First-principles data

formula	symmetry	case	experimental value	theory	remark	result
tetragonal Pb3O4	P4_2/mbc, #135	Cd on the Pb site (6-fold site), site fraction 1/12	undoped Pb3O4 (red lead, P42/mbc): band gap 2.14 eV	WC	doubtful	calculated maximum bandgap in the neighbourhood of the Fermi energy 1.084 eV
orthorhombic HfGeO4	P2_12_12, #18	neutral antisite Ge on the Hf sublattice, 24-site supercell	-	HSE06	-	calculated maximum bandgap in the neighbourhood of the Fermi energy 4.165 eV; calculated HOMO-LUMO gap 4.165 eV
chalcopyrite CuBSe2	-	Mn on the B site, site fraction 1/10	-	r2SCAN+rVV10	-	calculated maximum bandgap in the neighbourhood of the Fermi energy 1.363 eV; calculated HOMO-LUMO gap 0.000 eV
α-quartz GeO2	P3121	Ni substituting for Ge, 16.7% Ni	undoped GeO2 (hexagonal, quartz type, P3121): band gap 6.6 eV	r2SCAN	doubtful	calculated maximum bandgap in the neighbourhood of the Fermi energy 1.445 eV
monoclinic HfSnS2Se2	C2, #5	neutral antisite S on the Sn sublattice, 24-site supercell	-	HSE06	-	calculated maximum bandgap in the neighbourhood of the Fermi energy 0.613 eV; calculated HOMO-LUMO gap 0.613 eV
SrZrGe2O7	C2	-	-	HSE06	-	calculated maximum bandgap in the neighbourhood of the Fermi energy 5.852 eV; calculated HOMO-LUMO gap 5.852 eV
Cs2LiYI6	Fm-3m	-	-	AM05	-	calculated maximum bandgap in the neighbourhood of the Fermi energy 2.917 eV; calculated HOMO-LUMO gap 2.917 eV
monoclinic ordered In0.125Al0.875N	Cm, #8	-	-	AM05	-	calculated maximum bandgap in the neighbourhood of the Fermi energy 3.239 eV; calculated HOMO-LUMO gap 3.239 eV
cubic Ra2FeTaO6	Fm-3m, #225	N on the O site, site fraction 1/24	-	HSE06	not the ground state	calculated maximum bandgap in the neighbourhood of the Fermi energy 1.858 eV; calculated HOMO-LUMO gap 1.858 eV; total spin magnetic moment of the cell 19 μB; largest atomic spin magnetic moment 4.223 μB
SnGe3O8	P2/m	neutral Ge vacancy (site 1 of 2), 48-atom cell	-	r2SCAN	-	calculated maximum bandgap in the neighbourhood of the Fermi energy 1.478 eV; calculated HOMO-LUMO gap 0.000 eV
Bi6WO12	R-3	H substituting for O (next to 1 W), 1 in 24	-	HSE06	-	calculated maximum bandgap in the neighbourhood of the Fermi energy 3.631 eV; calculated HOMO-LUMO gap 0.000 eV
cubic K2LiAlH6	-	Co on the Li site, site fraction 1/4	-	DD-RSH-CAM	-	calculated maximum bandgap in the neighbourhood of the Fermi energy 3.483 eV; calculated HOMO-LUMO gap 3.483 eV; total spin magnetic moment of the cell 2 μB; largest atomic spin magnetic moment 1.942 μB
MgCu2SiTe4	I-42m	Ge substituting for Si, 1 in 4	-	HSE06	-	calculated maximum bandgap in the neighbourhood of the Fermi energy 1.164 eV; calculated HOMO-LUMO gap 1.164 eV
tetragonal K2NaIrCl6	I4/m, #87	neutral antisite Na on the K sublattice, 30-site supercell	-	r2SCAN	-	calculated maximum bandgap in the neighbourhood of the Fermi energy 2.042 eV; calculated HOMO-LUMO gap 2.042 eV
AgAlS2	P3m1	Ca substituting for Ag, 25% Ca	undoped AgAlS2 (chalcopyrite, I-42d): band gap 3.13 eV	HSE06	-	calculated maximum bandgap in the neighbourhood of the Fermi energy 2.517 eV; calculated HOMO-LUMO gap 0.000 eV
tetragonal Rb3IrO4	I4/mmm, #139	-	-	r2SCAN	-	calculated maximum bandgap in the neighbourhood of the Fermi energy 2.356 eV; calculated HOMO-LUMO gap 0.347 eV
monoclinic RbLiMoO4	Cc, #9	Cd on the Li site, site fraction 1/4	-	DD-PBE0	-	calculated maximum bandgap in the neighbourhood of the Fermi energy 4.685 eV; calculated HOMO-LUMO gap 2.599 eV; total spin magnetic moment of the cell 1 μB; largest atomic spin magnetic moment 0.170 μB
Ga2AlB2As5	Cm	Ge substituting for B (site 1 of 2), 1 in 12	-	HSE06	doubtful	calculated maximum bandgap in the neighbourhood of the Fermi energy 0.867 eV
β-MgMoO4	-	Sn on the Mo site (site 2 of 2), site fraction 1/4	MgMoO4 (C2/m): optical gap 4.97 eV (the energy at which the edge's Urbach tails converge, from 100 to 500 K, by optical absorption, on a single crystal)	HSE06	-	calculated maximum bandgap in the neighbourhood of the Fermi energy 2.062 eV; calculated HOMO-LUMO gap 2.002 eV; total spin magnetic moment of the cell 2 μB; largest atomic spin magnetic moment 0.741 μB
Ga8As7Sb	Pm	-	-	DD-r2SCANH	-	calculated maximum bandgap in the neighbourhood of the Fermi energy 0.949 eV; calculated HOMO-LUMO gap 0.949 eV
α-AgGaO2	-	W on the Ga site, site fraction 1/7	undoped AgGaO2 (3-layer polytype, R-3m): band gap 2.5 eV (powder, diffuse reflectance)	GAM	-	calculated maximum bandgap in the neighbourhood of the Fermi energy 0.622 eV; calculated HOMO-LUMO gap 0.000 eV
orthorhombic Cs2TeOF4	Cmcm, #63	neutral native O interstitial, 32-site supercell	-	PBEsol	-	calculated maximum bandgap in the neighbourhood of the Fermi energy 3.455 eV; calculated HOMO-LUMO gap 3.455 eV
Li6AsSb	P-6m2	-	-	r2SCAN	-	calculated maximum bandgap in the neighbourhood of the Fermi energy 0.737 eV; calculated HOMO-LUMO gap 0.737 eV
cubic SnSSe	F-43m, #216	-	SnSSe (alloy, P-3m1): band gap 1.59 eV (nanostructure, diffuse reflectance)	HSE06	-	calculated maximum bandgap in the neighbourhood of the Fermi energy 1.411 eV; calculated HOMO-LUMO gap 1.411 eV